Nb$_3$O$_8$ (Cmmm) | GGA-PBE | heat of formation -2.47 eV per atom
InGa$_5$P$_3$Sb$_3$ (Cm) | SevenNet-l3i5 (machine-learned potential) | bulk modulus B$_0$ 52 GPa
Sr$_4$Ca$_4$SnGe$_3$ (Pm) | vdW-DF-C09 | hole eff. mass (directional harmonic avg.) 0.361 mₑ | ΔE$_{mix}$ vs. Pnma SrCaSn and Pnma SrCaGe 5.698 meV/atom
Ge$_5$Si (P6$_3$mc), neutral Ge$_{Si}$, 48-site supercell | GGA-PBE | mean radial displacement of the defect's first coordination shell (positive outward) 0.040 Å | maximum atomic displacement in the host lattice 0.051 Å
CuInO$_2$(11$\bar{2}$0) (R3m), 7.0 Å thick | GGA-PBE | mean nearest-neighbour (NN) spacing 1.971 Å | slab thickness between the outermost nuclei 5.424 Å | shortest interatomic distance d$_{min}$ 1.827 Å
WMoO6 (Pm), sheet, 2 layers | HSE06@PBE | computed E$_{gap}$ 2.23 eV
YAgPb (P$\bar{6}$2m) | PET-OMat-S (machine-learned potential) | mean atomic volume 25.0 A^3/atom
InGaAsSb (R3m), (11-20) surface, 4.3 Å film | LDA | computed direct gap E$_g$,dir 1.427 eV
SnO (Pmn2$_1$), two-dimensional structure, 2-layer stack | PBE0@PBE | computed E$_{gap}$ 3.49 eV; vs experiment: SnO (P4/nmm): optical gap 4.2 eV (nanostructure, 1 layer, electron energy-loss onset)
AlIn$_5$P$_2$As$_3$Sb (P1) | PET-MAD-S 1.6 (machine-learned potential) | longitudinal wave velocity of the polycrystalline aggregate 4.337 km s⁻¹ | v$_t$ (polycrystal) 2.344 km s⁻¹ | Θ$_D$ (elastic) 258.1 K
rutile GeO2 (P42/mnm), (001) surface, 7.2 Å film | GGA-PBEsol | surface energy 2.38 J m⁻²
NiPtCo$_2$Al$_8$ (P422) | LDA | density of states within about 0.4 eV of the Fermi energy 0.506 states/eV per atom
ZnTe (R3m), Cl$_{Te}$, 6.25% Cl doping, +2% biaxial strain in the (111) plane | GGA-PBE | cell parameter a 4.458 Å | lattice parameter c 10.50 Å | mean distance between the dopant and its 4 nearest neighbours 2.826 Å | relative change in volume per atom -0.402 %
ZrRuN2 (R-3m), (11-20) surface, 9.9 Å film | CHGNet 0.3.0 (machine-learned potential) | surface energy 0.35 J m⁻²
SiO2 (C2), neutral Si vacancy (site 1 of 2), 36-atom cell, O-rich | GGA-PBEsol | ΔE$_f$ 5.26 eV
Hf$_3$Sb(0001) (P6$_3$/mmc), 10.3 Å thick | GGA-PBE | mean nearest-neighbour (NN) spacing 3.019 Å | slab thickness between the outermost nuclei 8.220 Å | shortest interatomic distance d$_{min}$ 2.984 Å